Volume: calculated and measured

YbCN3H3 (P63/m)
- calculated, PBE: 10.48 Å³/atom
- calculated, r2SCAN: 10.08 Å³/atom
- expt.: 9.99 Å³/atom (293 K, diffraction)

Ga2TeSe2 (I41md)
- calculated, r2SCAN: 29.17 Å³/atom
- calculated, mBEEF: 30.1 Å³/atom
- calculated, PBEsol+SOC: 28.25 Å³/atom
- calculated, B3PW91: 29.71 Å³/atom
- calculated, PET-OMat-S (machine-learned potential): 30.33 Å³/atom
- calculated, PBEsol: 28.21 Å³/atom
- calculated, SG4: 27.94 Å³/atom
- calculated, PBE: 30.46 Å³/atom
- expt.: 28.26 Å³/atom (diffraction)

RbC4O3N2H4Br (P21/c)
- calculated, r2SCAN: 13.56 Å³/atom
- calculated, r2SCAN+rVV10: 12.83 Å³/atom
- expt.: 13.48 Å³/atom (293 K, diffraction)

Sr2CuWO6 (I4/m)
- calculated, SevenNet-0 (machine-learned potential): 12.96 Å³/atom
- calculated, LAK: 12.78 Å³/atom
- calculated, HSE06: 12.41 Å³/atom
- calculated, PBEsol: 12.31 Å³/atom
- calculated, PBE: 12.85 Å³/atom
- calculated, LDA: 11.93 Å³/atom
- calculated, r2SCAN: 12.42 Å³/atom
- calculated, PET-OMat-S (machine-learned potential): 12.93 Å³/atom
- expt.: 12.32 Å³/atom (diffraction)